Calculated properties

revPBE run on silver pyrovanadate (Pbca) (remark: it relaxed far from the starting structure) finished: volume per atom = 20 Å^3/atom
r2SCANh run on rutile chromium dioxide finished: volume per atom = 9 Å^3/atom; vs lab value: volume = 9.50 Å³/atom (diffraction)
r2SCAN+rVV10 run on Li2 Mo2 O11 Se2 (Pmn2_1) finished: volume per atom = 13 Å^3/atom
r2SCAN+rVV10 run on rock-salt SrO (Fm-3m) finished: volume per atom = 17 Å^3/atom; vs lab value: volume = 17.19 Å³/atom (298 K, diffraction)
vdW-DF2 run on Cu2 Rb1 S4 V1 (Ama2) finished: volume per atom = 25 Å^3/atom; vs lab value: volume = 22.71 Å³/atom (293 K, diffraction)
r2SCAN+D3 run on Eu1 Ge1 K1 S4 (P2_1) finished: volume per atom = 26 Å^3/atom; vs lab value: volume = 25.33 Å³/atom (167 K, diffraction)
OFR2 run on ferroelectric tin thiohypodiphosphate finished: volume per atom = 23 Å^3/atom; vs lab value: volume = 22.86 Å³/atom (diffraction)
LAK run on Au1 Hf1 (P4/nmm) finished: volume per atom = 20 Å^3/atom
RPBE run on Au2 Ti1 (I4/mmm) finished: volume per atom = 18 Å^3/atom; vs lab value: volume = 16.74 Å³/atom (diffraction)
revPBE run on Br2 La1 S2 Sb1 (P2_1/c) (remark: it relaxed far from the starting structure) finished: volume per atom = 38 Å^3/atom; vs lab value: volume = 28.48 Å³/atom (diffraction)
AM05 run on stannite copper cobalt tin sulfide finished: volume per atom = 19 Å^3/atom; vs lab value: volume = 19.63 Å³/atom (diffraction)
revPBE+D3 run on Ba1 Cu1 F1 Se1 (P4/nmm) finished: volume per atom = 20 Å^3/atom
r2SCAN-L run on titanium aluminum carbide 312 MAX phase finished: volume per atom = 13 Å^3/atom
rVV10 run on α-SnO (P4/nmm) finished: volume per atom = 19 Å^3/atom; vs lab value: volume = 18.13 Å³/atom (296 K, diffraction)
DFT-PBEsol run on Cs2SnI6 (Fm-3m) finished: volume per atom = 43 Å^3/atom; vs lab value: volume = 43.67 Å³/atom (293 K, diffraction)
DFT-r2SCAN run on indium(III) bromide (C2/m) finished: volume per atom = 33 Å^3/atom; vs lab value: volume = 30.33 Å³/atom (diffraction)